DFT results

| Formula | Symmetry | System | Functional | Remark | Result | observed |
|---|---|---|---|---|---|---|
| Ge2SiN4 | Cc | - | PBE | - | mean atomic volume 11.0 Å³ per atom | - |
| (101) CuAl2-type NiTa2 surface | - | slab thickness = 5.8 Å | r2SCAN | doubtful: it includes the strain energy of another functional's geometry | surface energy 2.95 J m⁻² | - |
| BeLiAs | P4/nmm, no. 129 | - | PBE | - | mean atomic volume 14.6 Å³ per atom | volume 14.57 Å³/atom (diffraction) |
| Zn3BeO4 | I-42m, no. 121 | - | PBEsol | - | calculated largest gap near E_F 1.583 eV; calculated energy separation between the highest filled and lowest empty states 1.583 eV | - |
| (001) monoclinic silver carbonate surface | - | slab thickness = 4.9 Å | SevenNet-0 (machine-learned potential) | - | surface energy 0.26 J m⁻² | - |
| (010) monoclinic zirconium dioxide surface | - | slab thickness = 10.5 Å | PBE | - | surface energy 2.18 J m⁻² | ZrO2 (monoclinic, P21/c): mean surface energy 2.9 J/m² (surface enthalpy, hydrated surface, averaged over facets, calorimetry on nanoparticles) |
| SnZrS4 | P2/m, no. 10 | nanosheet, 2L | PW91 | - | conduction band minimum below the vacuum level 6.52 eV | - |
| Cu2WS2Se2 | Fmm2 | sheet, 2 layers | LDA | doubtful | conduction band minimum below the vacuum level 4.61 eV | - |